Calculated properties

crystal  symmetry  system  theory  result  experiment
ZnLiKTe2  I-4m2, #119  -  HSE  theoretical Eg^dir 2.534 eV  -
In4Ni2Pt  R-3m, #166  +3% [0001] uniaxial strain  r²SCAN  DOS within ~0.2 eV of EF 0.499 states/eV per atom; strain-induced change in total energy 2.038 meV atom⁻¹; tension-positive uniaxial stress 1.107 GPa  -
Hf2SrBaO6  I-42m, #121  -  SevenNet-l3i5 (machine-learned potential)  volume 14 Å3/atom  -
strontium titanate  Amm2, #38  -  HSE  theoretical band-gap energy 3.3 eV  SrTiO3 (Pm-3m): band gap = 3.2 eV (powder, photoelectrochemical photocurrent spectrum)